Formula & Symmetry & Theory & Mean atomic volume [Å³/atom] & measured \\
\hline
LiH & Fm-3m & r²SCAN & 8.1 & volume 8.45 Å³/atom (diffraction) \\
AlInGaPSb2 & C2221 & DFT-LDA & 26.8 & - \\
cubic In4As3N & P-43m, no. 215 & GGA-PBE & 25.6 & - \\
Pt2Ni3 & C2/m & MEAM (force field) & 12.6 & - \\